Computed values

Li2CaGeO4 (I-42m) was studied in HSE06@PBE, where its calculated band-gap energy equals 6.11 eV.

Within DFT (PBEsol), ScAl2N3 (I-4m2) is found to have an elastic stiffness constant C33 of 244.4 GPa, an elastic stiffness constant C44 of 78.86 GPa, a Poisson's ratio from the Hill-averaged bulk and shear moduli of 0.328, a v_L (polycrystal) of 9.019 km s⁻¹, a S-wave velocity of the polycrystalline material of 4.562 km s⁻¹ and a θ_D^el of 671.4 K.

cubic ReO3 (Pm-3m) (-0.75% uniaxial strain along [110]) was studied in PET-OMAD-S (machine-learned potential) (remark: without LO-TO splitting), where its maximum zone-center phonon frequency (no LO-TO splitting) equals 723 cm-1.

When ScS (Fm-3m) is measured, a = 5.192 Å (Guinier powder X-ray diffraction) and the density is 3.66 g/cm³ (NaCl type, 298 K). Within DFT (PBEsol), rock-salt scandium monosulfide is found to have a cell length a of 5.147 Å, a ρ of 3.752 g/cm3 and a nearest-neighbor distance averaged over all atoms of 2.573 Å.